Simulation summary

Formula	Symmetry	System	Theory	Remark	Result	measured
TiNbO4	No. 65	under biaxial strain of -1% in the (100) plane	DFT (PBEsol)	-	volume per atom 10.8 A^3/atom	-
Ga3AlN4	Pm	-	r2SCAN meta-GGA	-	volume per atom 11.1 A^3/atom	-
RbAlO2	No. 227	under biaxial strain of +0.8% in the (111) plane	DFT (PBEsol)	-	electron effective mass m* 0.38 mₑ	-
ordered Sn1.5Ge0.5C	No. 8	-	DFT (PBEsol)	-	E_f 0.68 eV/atom	-
ordered In0.5Sc0.5N	No. 156	-	r²SCAN+rVV10	-	computed minimum direct band gap 1.776 eV	-
AuGaTe2	No. 129	under biaxial strain of -1.5% in the (001) plane	DFT (PBE)	doubtful	total energy per atom referenced to zero strain 4.862 meV atom⁻¹	-
anatase TiO2	I41/amd	+0.8% biaxial strain in the (100) plane	DFT (PBE)	-	electron effective mass m* 0.61 mₑ	unstrained TiO2 (anatase, I41/amd): electron mass 1 m_e (single crystal)
CdSnS2	R3m	+1.5% uniaxial strain along [1-100], other dimensions held	PBE+D3(BJ)	doubtful	static k value 13.4	-
zinc-blende BP	-	-	DFT (PBE)	-	computed minimum direct band gap 3.398 eV	BP (F-43m): smallest direct gap 4.25 eV (film, photo- and electroreflectance)
Mg24LuEu4	I-43m	-	PBE+U	-	E_f -0.03 eV/atom	-
ordered Hf0.5Ti0.5S2	No. 164	under biaxial strain of +2% in the (0001) plane, other dimensions fixed	PBE+D3(BJ)	-	total energy per atom referenced to zero strain 7.553 meV atom⁻¹; ⟨σ∥⟩ (tension positive) 3.234 GPa	-
InAlAsBi	Pmm2	-1% biaxial strain in the (100) plane	DFT (PBEsol)	-	volume per atom 29.4 A^3/atom	-
YSi2	No. 191	under biaxial strain of +2% in the (0001) plane	PET-OMAD-S (machine-learned potential)	-	total energy per atom referenced to zero strain 8.323 meV atom⁻¹; ⟨σ∥⟩ (tension positive) 3.535 GPa	-
Ba2FeVO6	No. 25	under biaxial strain of -4.5% in the (100) plane	DFT (PBEsol)	-	cell length a 3.977 angstrom; unit-cell edge length b 7.682 angstrom; c-axis length 3.779 angstrom; D_calc 6.867 g/cm³; mean nearest-neighbour distance 2.050 angstrom; minimum first-shell distance around V 1.847 angstrom	-
MgCu2	I4/mmm	+1.5% uniaxial strain along [100]	PET-MAD-S 1.6 (machine-learned potential)	-	volume per atom 13.9 A^3/atom	unstrained MgCu2 (Fd-3m): volume 14.42 Å³/atom (diffraction)
NaInO2	No. 166	under biaxial strain of +0.8% in the (0001) plane	revPBE+D3	-	electron effective mass m* 0.27 mₑ	-
Rb2Mn2FeO4	No. 15	-	PBE+U	-	volume per atom 17.0 A^3/atom	-
SnPtS2Se2	-	freestanding sheet	WC	doubtful	electron affinity 4.58 eV	-
Mn2AlTaO6	No. 225	-	MACE-MPA-0 (machine-learned potential)	not the ground state	frequency of the lowest Γ-point optical mode (negative values denote imaginary frequencies) -282.2 cm-1	-
LiMo3Te6	No. 164	-	PBE+D3(BJ)	-	computed E_gap 0.00 eV	-
AlBN2	No. 160	under biaxial strain of +2% in the (0001) plane	GW (G0W0@PBE)	-	computed minimum direct band gap 5.564 eV	-
SrPdO2	No. 123	-	MACE-MPA-0 (machine-learned potential)	-	modulus of rigidity (Hill average) 47.84 GPa; modulus of elasticity (Hill average) 123.1 GPa; second-order elastic constant C11 231.9 GPa; second-order elastic constant C12 118.7 GPa; second-order elastic constant C13 43.77 GPa; second-order elastic constant C33 100.5 GPa	-
ordered In0.75Al0.25P	No. 25	-	PET-OMAD-S+D3(BJ) (machine-learned potential)	-	B0 74 GPa	-
MgInAlO4	No. 160	under 4.5 GPa	DFT (PBEsol)	-	volume per atom 11.1 A^3/atom	-
CuInO2	No. 156	-	AM05	-	N(E) within ~0.2 eV of EF 0.426 states/eV per atom; mean Fermi speed 1.931 10⁵ m/s	-
GeZr2O6	Immm	-	r2SCAN meta-GGA	-	E_f -2.74 eV/atom	-
ReSeTe	No. 164	-	DFT (PBE)	-	N(E) within ~0.2 eV of EF 0.731 states/eV per atom	-
MnGeS2	No. 12	-	DFT-LDA	-	magnetic moment 0.00 μ_B/atom	-
La2ScAlO6	R-3	-2% biaxial strain in the (0001) plane	DFT (PBEsol)	-	cell length a 5.445 angstrom; c-axis length 13.56 angstrom; D_calc 6.377 g/cm³; mean nearest-neighbour distance 2.002 angstrom; minimum first-shell distance around La 2.376 angstrom; maximum distance from La to its first-shell neighbors 2.376 angstrom	-
TaRu3	No. 221	-	LAK	-	volume per atom 15.1 A^3/atom	-
BiGaPAs	P3m1	-	PET-OMat-S (machine-learned potential)	-	volume per atom 28.6 A^3/atom	-
IrCoNiSi6	I4mm	-3% biaxial strain in the (001) plane	DFT (PBE)	-	computed E_gap 0.00 eV	-